- SnO, atomically thin sheet, ε_biax = +1.6% in plane: GLLB-SC calculated minimum direct energy gap 4.645 eV
- AuI, atomically thin sheet: PW91 (remark: doubtful) electron band mass 1.56 m₀
- CoRu2Ni in P-6m2: PET-OMat-S (machine-learned potential) (remark: without LO-TO splitting) highest Γ-point phonon frequency 273 cm^-1
- rhombohedral BiFeO3: CHGNet 0.3.0 (machine-learned potential) atomic volume 12.8 Å³/atom [measured: volume = 12.48 Å³/atom (diffraction)]
- NaLiVO2 in Pm: PET-OMat-S (machine-learned potential) atomic volume 13.1 Å³/atom
- LuYAl2O6 in P-3m1: optB88-vdW E_form -3.58 eV/atom
- SnP in P-6m2: GGA-PBEsol atomic volume 21.0 Å³/atom
- HfV3O8 in P-4m2: GGA-PBE E_form -2.45 eV/atom
- NaBiZr2O6 in P4mm: GGA-PBEsol electron band mass 0.86 m₀
- NbW6MoPt4 in Pm, +2% biaxial strain in the (010) plane: SevenNet-l3i5 (machine-learned potential) atomic volume 16.4 Å³/atom
- MgSn5O6, atomically thin sheet: PBE+D3(BJ)+U (remark: doubtful) E_vac − E_VBM 5.00 eV
- KBiSn2O6 in Amm2, uniaxially strained by +1% along [010]: GGA-PBE electron band mass 0.31 m₀
- rutile TaO2: GGA-PBE E_form -2.59 eV/atom
- 4H-Ge in P6_3/mmc, biaxial ε∥ = +2.25%, (0001) plane: CHGNet 0.3.0 (machine-learned potential) atomic volume 24.0 Å³/atom [measured: unstrained Ge (Fd-3m): volume = 22.64 Å³/atom (298 K, diffraction)]
- wurtzite GaSb: GGA-PBE (remark: doubtful: the gap is so narrow that the bands may be crossed or inverted) calculated minimum direct energy gap 0.099 eV [measured: GaSb (P63mc): band gap = 0.84 eV (nanostructure, monochromated valence EELS onset)]
- Hf3Zr2Se10 in P-3m1: MACE-MPA-0+D3(BJ) (machine-learned potential) atomic volume 24.2 Å³/atom